orthorhombic Mo<sub>2</sub>NbVSe<sub>8</sub> (Pmm2, #25) by rVV10 → calculated electronic band gap 0.00 eV
NiWO4 (P21/c), (001) surface, 5.0 Å film by hybrid DFT (HSE06) → calculated electronic band gap 3.86 eV [experiment: NiWO4 (P2/c): optical gap 3.0 eV (from a Tauc plot that assumes an indirect gap, at room temperature, by optical absorption, on a platelet of compacted powder)]